With HSE06@PBE, we obtain for zinc tin trioxide [#155] a theoretical min. direct gap of 2.899 eV. In experiments on ZnSnO3 (R-3), the band gap is 3.7 eV (powder, optical absorption).
With HSE, we obtain for AlInN2 [P4/nmm] a theoretical min. direct gap of 2.642 eV. Experimentally, Al0.5In0.5N (alloy, wurtzite, P63mc) has an optical gap of 2.56 eV (film, sputtered on sapphire, degenerate n-type 10^20-10^21 cm-3, Burstein-Moss shifted).